TiNbAl4 intermetallic (No. 6) / HSE / computed Eg: 0.00 eV
YScGa, (100) film, about 8 Å thick (on the ordered crystal's own axes), with In for the outermost Ga / HSEsol / computed Eg: 0.00 eV
MgCr5Te6Se2 (R3m) / HSE / computed Eg: 0.00 eV
AgAsS (No. 62), (001) surface, d_slab = 11.8 Å / r²SCAN / computed Eg: 0.00 eV
Ca4RhAg3 intermetallic (No. 166), (10-10) surface, d_slab = 4.4 Å / HSE / computed Eg: 0.00 eV
IrPTe (Pmn21), (010) surface, 9.8 Å film / sX-LDA / computed Eg: 0.00 eV
Fr2TaOCl5 (No. 107), (100) surface, d_slab = 14.2 Å / r2SCAN+D3(BJ)-ATM / computed Eg: 3.15 eV
Eu2Ca4Sn3Pb5 intermetallic (No. 5) / HSE / computed Eg: 0.00 eV
SrCaNI (R-3m), (11-20) surface, 3.9 Å film / HSE / computed Eg: 2.00 eV
Nb10C7 (C2/m) / HSE / computed Eg: 0.00 eV
palladium gold tin antimonide PdAuSn6Sb2 (No. 5) / r2SCAN+SOC / computed Eg: 0.00 eV
calcium magnesium oxide Ca3MgO4 (No. 65) / Hartree-Fock / computed Eg: 14.21 eV
rhombohedral trinickel diselenide, (0001) surface, d_slab = 14.2 Å / v2-sregTM / computed Eg: 0.00 eV
ZnAl2SiAs4 (I-42m) / HSE / computed Eg: 1.96 eV
Hf3WC4 (C2/m) / LDA / computed Eg: 0.00 eV
TiNb2TaCo4Si4 (No. 25) / HSE / computed Eg: 0.00 eV
RbBrF2 (R-3m), (11-20) surface, 9.1 Å film / r2SCAN+D3(BJ) / computed Eg: 3.44 eV
scandium antimonide (ScSb) (No. 194), (11-20) surface, d_slab = 6.1 Å / GGA-PBEsol / computed Eg: 0.00 eV
Ge9C, (010) film, with a thickness of about 8 Å / HSE / computed Eg: 0.42 eV
titanium molybdenum carbide TiMoC2 (No. 166), (10-10) surface, d_slab = 3.5 Å / BEEF-vdW / computed Eg: 0.00 eV
V12Cr2FeRu intermetallic (No. 139) / WC / computed Eg: 0.00 eV
Nb8V2Mo intermetallic (No. 12) / HSEsol / computed Eg: 0.00 eV
SrInAlTe4 (P4/nbm) / r²SCAN / computed Eg: 1.15 eV
W2S3Te (No. 12), sheet, N = 3 layers / HISS / computed Eg: 1.38 eV
Hf2Mo2C3 (C2/m) / HSE / computed Eg: 0.00 eV
MgSnN2 (Pna21), (100) surface, 14.8 Å film / HISS / computed Eg: 1.84 eV; vs expt.: bulk MgSnN2 (alloy, Fm-3m): band gap 2.3 eV
Sc2In3 intermetallic (No. 83), (110) surface, d_slab = 10.0 Å / r²SCAN / computed Eg: 0.00 eV
aluminum gallium phosphide Al3Ga2P5 (No. 44) / GGA-PBEsol / computed Eg: 1.43 eV
Mg3Se2Te (No. 9), (010) surface, d_slab = 13.0 Å / HSE / computed Eg: 3.39 eV
CsNa2H2F (No. 71), (010) surface, d_slab = 6.9 Å / HSE / computed Eg: 4.05 eV
barium strontium copper germanide BaSrCuGe (No. 160), (11-20) surface, d_slab = 10.8 Å / r²SCAN / computed Eg: 0.00 eV
nickel trifluoride (NiF3), (11-20) film, with a thickness of about 10 Å / HSE / computed Eg: 1.43 eV